DFT results

Within r2SCAN meta-GGA, a neutral missing Si atom (14-fold site) in Hf1 Si4 Ti1 in F222 (36-atom host supercell) is found to have a D(E) averaged from about 0.4 eV below to about 0.4 eV above EF of 0.386 states/eV per atom. Within r2SCAN+D3(BJ), a neutral missing In atom in Ga3 In1 S4 in R3m (32-atom host supercell) is found to have an average outward displacement of the defect's nearest neighbors of 0.157 Å and a largest host-atom relaxation distance of 1.326 Å. The (10-10) surface plane of Hg2 U1 in P6/mmm (thickness t = 17.6 Å) was studied in DFT (PBEsol), where its average nearest-neighbor distance equals 2.942 Å, its separation of the film's two opposite outermost atomic planes equals 16.36 Å and its shortest interatomic distance d_min equals 2.929 Å. MoP2 in Cmc21 was studied in vdW-DF3-opt2, where its D(E) averaged from about 0.4 eV below to about 0.4 eV above EF equals 0.181 states/eV per atom. Within r2SCAN meta-GGA, the (100) surface plane of Ca4 N1 Pd2 in I4/mmm (thickness t = 4.7 Å) is found to have a D(E) averaged from about 0.2 eV below to about 0.2 eV above EF of 0.458 states/eV per atom. Within PET-MAD-S 1.6 (machine-learned potential), C2 Ge1 La2 Si3 Ta4 in I4mm is found to have an atomic volume of 17.5 Å³ per atom. Within r2SCAN meta-GGA, the (010) surface plane of Cd4 Hg1 Se2 Te3 in R3m (thickness t = 6.7 Å) is found to have an IP of 5.53 eV. Within rev-vdW-DF2, Bi1 S3 Sb1 in C2/m is found to have a ΔHf of -0.39 eV atom⁻¹. Within HSE06 hybrid DFT, the (11-20) surface of SrLaAg2Ge2 in P-3m1 (9.1 Å film) is found to have a D(E) averaged from about 0.2 eV below to about 0.2 eV above EF of 0.498 states/eV per atom. The (110) surface plane of Fe1 Mn4 Ni4 Pt1 in P4/m (thickness t = 14.1 Å) was studied in HSE06 hybrid DFT, where its work function φ equals 3.68 eV. A substitutional Re impurity at the Zr site in barium zirconate (BaZrO3) in I4/mcm (1 out of 6) was studied in r2SCAN+rVV10 (remark: doubtful: it includes the strain energy of another functional's geometry), where its energy of substitution equals 6.48 eV. Within r2SCAN+rVV10, Cr1 N1 Nb1 in P4/nmm is found to have an atomic volume of 11.0 Å³ per atom. In experiments on it, the volume is 11.36 Å³/atom (diffraction).